When hcp Co (space group P63/mmc) is calculated with LDA (remark: doubtful), the mean Fermi velocity is 3.627 10⁵ m/s. When V11Ir (space group Immm) is calculated with r²SCAN+rVV10, the calculated band gap is 0.00 eV. When PtLaSbO6 (space group P-31m) is calculated with HSE06, the formation energy is -1.83 eV/atom. We ran PBEsol on bismuth-IV (space group Cmce) (+1.5% uniaxial strain along [001]) and found that its longest distance from Bi to its first shell of neighbours is 3.683 Å and its mean transverse strain is -0.565 %. We ran optB88-vdW on Ta2W3Ti2 intermetallic (space group R-3m) (remark: doubtful: it includes the strain energy of another functional's geometry) and found that its formation energy is -0.01 eV/atom. When ordered Cd0.25Mg0.75Se0.5Te0.5 (space group R3m) is calculated with r²SCAN, the hole mass (harmonic mean over directions) is 0.501 m_e. When ordered Hf0.5Ti1.5SiC3 (space group P3m1) is calculated with PBEsol, the hole mass (harmonic mean over directions) is 1.656 m_e. When PtNi7 intermetallic (space group P-6m2) (+1.5% uniaxial strain along [11-20]) is calculated with MEAM (force field), the energy relative to the unstrained cell is 1.548 meV/atom and the uniaxial stress, positive in tension is 2.731 GPa. We ran PBEsol on Pb3Hg2S2Te3 (space group Cm) and found that its volume is 28.6 Å³/atom. We ran PBEsol on WAu5 intermetallic (space group P-62m) (+2.4% biaxial strain in the (0001) plane) (remark: doubtful: two programs disagree under PBEsol) and found that its energy relative to the unstrained cell is 16.87 meV/atom. We ran r²SCAN on the barium chromium fluoride BaCrF6 (space group R-3m) (spins ferromagnetic) and found that its volume is 13.8 Å³/atom. When BaCrF6 (R-3m) is measured, the volume is 13.83 Å³/atom (diffraction). When rock-salt zinc polonide is calculated with HSE06, the density of states within about 0.2 eV of the Fermi level is 0.458 states/eV per atom, the mean Fermi velocity is 7.373 10⁵ m/s, the shear modulus (Hill average) is 19.93 GPa, the Young's modulus (Hill average) is 53.09 GPa, the energy relative to the zinc blende structure is 282.7 meV/atom and the Poisson's ratio (Hill average) is 0.332. We ran r²SCAN on the hafnium vanadium titanium oxide Hf2VTiO8 (space group C222) and found that its volume is 12.5 Å³/atom. We ran r²SCAN on La2MnPt3As4 (space group P-4m2) (spins ferromagnetic) and found that its lattice constant a is 4.448 Å, its lattice constant c is 10.06 Å, its density is 10.15 g/cm³ and its mean distance to the nearest neighbour is 2.687 Å. When Hg6Se5Te (space group P-3m1) is calculated with HSE06, the calculated band gap is 0.00 eV. We ran HSE06 on PbZn2O3 (space group Immm) (on the lattice of BaZn2O3) and found that its calculated smallest direct gap is 2.963 eV, its shear modulus (Hill average) is 40.18 GPa, its Young's modulus (Hill average) is 107.2 GPa, its Poisson's ratio (Hill average) is 0.334, its longitudinal speed of sound in a polycrystal is 4.482 km/s and its transverse speed of sound in a polycrystal is 2.237 km/s. When Co4Pd3Ni3 intermetallic (space group P3m1) (-2% uniaxial strain along [11-20]) is calculated with HISS, the density of states within about 0.2 eV of the Fermi level is 0.266 states/eV per atom, the spin polarisation near the Fermi level is -17.42 % and the largest spin moment on one atom is 2.093 μB. When pentafluorophenylsilver (space group Cmcm) is calculated with HSE06+D3, the volume is 13.4 Å³/atom. In experiments on it, the volume is 13.15 Å³/atom (173 K, diffraction). When Ir3CuAl4 intermetallic (space group I4/mmm) (I4/mmm order with 50% unlike pairs) is calculated with WC (remark: doubtful: it includes the strain energy of another functional's geometry), the formation energy is -0.76 eV/atom. When Sc4Ru3Pd intermetallic (space group P4/mmm) is calculated with PET-MAD-S 1.6 (machine-learned potential), the volume is 16.6 Å³/atom. When copper(II) hexafluorosilicate (space group P-31c) is calculated with SevenNet-l3i5 (machine-learned potential), the formation energy is -2.52 eV/atom. We ran PBEsol on CrCo8 intermetallic (space group I4/mmm) (+1.6% uniaxial strain along [100]) (remark: doubtful) and found that its net magnetic moment is 0.98 μB/atom. We ran r²SCAN on Au4In intermetallic (space group Imma) (on the lattice of Pt4In) and found that its mean distance to the nearest neighbour is 2.710 Å and its mean distance from the Au site to its first shell of neighbours is 2.853 Å. We ran r²SCAN on the potassium palladium magnesium chloride K2PdMg2Cl8 (space group C2/m) and found that its formation energy is -1.80 eV/atom. We ran r²SCAN on CaAg6Sb2 (space group P4/mmm) (remark: doubtful) and found that its transverse speed of sound in a polycrystal is 1.511 km/s and its elastic Debye temperature is 182.2 K. We ran SCAN on CuAsN2 (space group P1) (remark: doubtful: it includes the strain energy of another functional's geometry) and found that its energy relative to the I-42d order is 169.3 meV/atom. We ran WC on the barium zirconium oxide Ba4Zr4O11 (space group Amm2) and found that its density of states within about 0.4 eV of the Fermi level is 0.154 states/eV per atom. When Co2NiAl intermetallic (space group Fm-3m) is calculated with PBEsol+DMFT, the calculated band gap is 0.00 eV. We ran PBEsol on ordered MgS0.8Te0.2 (space group I-4) and found that its formation energy is -1.28 eV/atom. We ran SevenNet-l3i5 (machine-learned potential) on BeMn3Te4 (space group P-4m2) (+2.25% uniaxial strain along [110]) and found that its volume is 29.9 Å³/atom. When AlBa6SbAs (space group P-6) is calculated with HSE06, the density of states within about 0.2 eV of the Fermi level is 0.589 states/eV per atom. We ran PBEsol+DMFT on Hf2Nb2WC5 (space group R3m) and found that its largest lasting moment of a d shell in the paramagnet is 0.048 μB, its largest instantaneous moment of a d shell is 1.653 μB and its mass enhancement of the quasiparticles is 1.029.